Calculated properties

r²SCAN predicts that Cs2YBi (Cmcm) has a volume of 62.7 Å³/atom.

phonons alone in PBEsol, with the spins held in order, at 300 K predicts that Mn2TiSi (Fm-3m) has a phonon-limited resistivity at 300 K of 22.51 μΩ cm.

r²SCAN gives ZnSb3O8 (Immm) a lowest plasma frequency of any direction of 2.80 eV, a highest plasma frequency of any direction of 3.53 eV, a plasma frequency along a of 3.20 eV, a plasma frequency along b of 2.80 eV, a plasma frequency along c of 3.53 eV and a root-mean-square Fermi velocity of 7.06 10⁵ m/s.

r²SCAN+rVV10 gives CaGeAs2 (I-42d) a net magnetic moment of 0.00 μB/atom.

r²SCAN gives CaLu3AlSiO9 (P2_1/c) a shear modulus of 75.1 GPa and a Young's modulus of 191 GPa.

r²SCAN+U, at 0 K, by one route gives rhombohedral BiFeO3 (R3c) a spontaneous polarisation of 103.8 μC/cm². As measured, it has a spontaneous polarisation of 100 μC/cm² (distorted perovskite, approximate).

r²SCAN gives Na3AuB3H3 (Im-3) a density of 2.75 g/cm³, an energy above competing phases of 98 meV/atom, a cohesive energy of 3.45 eV/atom and a states at Fermi level of 0.09 per eV per atom.

HSE gives Ba2Te7O16 (P1) a net magnetic moment of 0.00 μB/atom.

HSE gives SnGeBr8 (F-43m) a calculated band gap of 3.11 eV.

Boltzmann equation in PET-MAD, on a structure that the potential relaxed and DFT didn't, with Be's mass set to 24.3 gives Be2GeO4 (R-3) (temperature: 300, mass of: Be, mass: 24.3) a mean lattice thermal conductivity at 300 K by the Boltzmann equation in a learned potential, with one element's mass changed of 27.39 W/(m K), a lattice thermal conductivity in its best direction at 300 K by the Boltzmann equation in a learned potential, with one element's mass changed of 35.35 W/(m K), a lattice thermal conductivity in its worst direction at 300 K by the Boltzmann equation in a learned potential, with one element's mass changed of 23.41 W/(m K), a ratio of the best direction's lattice thermal conductivity to the worst's at 300 K by the Boltzmann equation in a learned potential, with one element's mass changed of 1.51, a mean lattice thermal conductivity with one isotope of each element at 300 K by the Boltzmann equation in a learned potential, with one element's mass changed of 28.13 W/(m K) and a mean width of the phonons, as a share of their frequency, at 300 K by the Boltzmann equation in a learned potential, with one element's mass changed of 0.55 %.

r²SCAN predicts that CoWN2 (P6_3/mmc) has a calculated band gap of 0.00 eV.

r²SCAN gives Ru2Ga2Ge6Te3 (P-6m2) a net magnetic moment of 0.00 μB/atom.

r²SCAN's bands fitted to HSE06's (with spin-orbit coupling) predicts that Lu2Y2C3 (I2_13) (temperature: 600, bands: hse06, carriers: holes, doping: 19) has a band gap of the bands used, in HSE06 with spin-orbit coupling of 1.20 eV.

r²SCAN predicts that Mg3Sb2 (C2/m) has a shear modulus of 19 GPa and a Young's modulus of 48 GPa. Experiment gives Mg3Sb2 (P-3m1) a shear modulus of 15.7 GPa (resonant ultrasound spectroscopy) and a Young's modulus of 41 GPa (approximate value).

r²SCAN+rVV10 predicts that the (0001) surface of Ba3P (P-31m) has a work function of 2.85 eV.

r²SCAN gives MoO3 (P2_1) a shear modulus of 42 GPa and a Young's modulus of 89 GPa.